At the r2SCAN level, NbSr2N3 (C2/c, #15) shows an enthalpy of formation of -1.29 eV per atom.

According to r²SCAN+rVV10, BiZnSr2N (P2_1/m, #11) has an enthalpy of formation of -0.85 eV per atom.

According to r2SCAN, anti-Ruddlesden-Popper Ca4P2O has an enthalpy of formation of -1.91 eV per atom.

At the r²SCAN+rVV10 level, Bi2Ge2Se5 (P-3m1, #164) shows an enthalpy of formation of -0.31 eV per atom.

At the r2SCAN level, A15 RhV3 shows an enthalpy of formation of -0.36 eV per atom.

According to r2SCAN, Zr3O3N2 (Cm, #8) has an enthalpy of formation of -2.87 eV per atom.

At the r2SCAN level, Ho2CuS2O14Te2 (P-1, #2) shows an enthalpy of formation of -2.00 eV per atom.

At the r²SCAN+rVV10 level, Cd4BeTe5 (I-4) shows an enthalpy of formation of -0.49 eV per atom.

At the r²SCAN+U level, CuCo2P2O8 (P-1, #2) shows an enthalpy of formation of -1.96 eV per atom.

According to r²SCAN+rVV10, Hf3Se2 (I4/mmm) has an enthalpy of formation of -1.08 eV per atom.

According to r2SCAN, TaO5P (Pnma, #62) has an enthalpy of formation of -2.81 eV per atom.

According to r²SCAN+rVV10, WSe2 (P6_3mc, #186) has an enthalpy of formation of -0.61 eV per atom. In experiments on WSe2 (P63/mmc), the formation enthalpy is -185.3 kJ/mol (298 K).